First-principles data

Q: What does BLYP give for the (010) facet of GeSc2SeTe3 [No. 44] (slab thickness = 8.8 Å)?
A: The ionisation energy is 4.23 eV.

Task: estimate the MS2 result for a (100)-oriented slab of TaGa2Al (thickness ≈ 8 Å, Tl substituted for the outermost Al).
Answer: N(E) within ~0.2 eV of EF 0.554 states/eV per atom

In the lab, bulk ZnTe (zincblende, F-43m) shows a band gap of 2.28 eV (300 K).
Task: estimate the HSE06@PBE result for the (110) facet of sphalerite zinc telluride (slab thickness = 6.6 Å).
Answer: calculated bandgap energy 2.42 eV

Task: estimate the r²SCAN result for HfZr2TiO8 [I-4].
Answer: lattice constant a 5.028 Å and c lattice constant 10.44 Å

Q: What does PET-OMAD-S (machine-learned potential) give for the (100) facet of C54 titanium disilicide [No. 70] (slab thickness = 6.0 Å)?
A: The surface energy is 2.29 J m⁻².

Task: estimate the PBE result for the (11-20) surface of InGa2Al2Sb5 [R3m] (8.8 Å film).
Answer: CBM depth below vacuum 3.99 eV

As measured, the (110) surface of InP (F-43m) has an electron affinity of 4.4 eV ((110) face, derived from the photoelectric threshold).
Task: estimate the PBE+D3(BJ) result for the (110) surface of zinc-blende InP [F-43m] (6.3 Å film).
Answer: CBM depth below vacuum 4.52 eV

As measured, PbS (Fm-3m) has an ionisation energy of 5 eV (photoemission threshold).
Q: What does rSCAN give for the (110) facet of B1 lead monosulfide (slab thickness = 12.7 Å)?
A: The ionisation energy is 4.82 eV.